Calculated properties

At the vdW-DF-C09 level, Nb₄AgLuO₁₂ (No. 2) (remark: doubtful: it includes the strain energy of another functional's geometry) shows a formation energy of -2.74 eV/atom.
According to DFT (r2SCAN), galaxite (Al₂MnO₄) has a maximum spin magnetic moment on a single atom of 4.460 μB. In the lab, it shows an ordered moment of 3.7 μB (spinel, for Mn, neutron diffraction).
According to vdW-DF2, ZnSiO3 (C2/m) has an average volume per atom of 10.3 A^3/atom. As measured, ZnSiO3 (C2/c) has a volume of 11.05 Å³/atom (diffraction).
At the PBE+D3(BJ) level, cubic CsPbF3 (Pm-3m) (-0.5% uniaxial strain along [111]) shows an average volume per atom of 23.4 A^3/atom. Measurements on unstrained CsPbF3 (Pm-3m) find a volume of 22.12 Å³/atom (diffraction).
According to SCAN, Zr3SiO8 (R-3m) has an average volume per atom of 10.4 A^3/atom.
According to PET-OMat-S (machine-learned potential), Ti4NiP (P4/mcc) has a c44 of 64.55 GPa, a Poisson's ratio (Voigt–Reuss–Hill average) of 0.329, a longitudinal acoustic velocity (polycrystalline average) of 6.388 km s⁻¹, a transverse acoustic velocity v_T in polycrystalline form of 3.226 km s⁻¹ and a Debye temperature (elastic) of 439.3 K.
At the optB86b-vdW level, Na₂ReCl₆ (No. 148) (lattice fixed to that of ReAg₂Cl₆) shows a maximum spin magnetic moment on a single atom of 2.344 μB.
At the GFN1-xTB (tight binding) level, wurtzite SiGe (P63mc) shows an isotropic shear modulus μ (Hill approximation) of 37.97 GPa, an E_VRH of 97.61 GPa and a relative energy vs. the Cm polymorph of 29.95 meV atom⁻¹.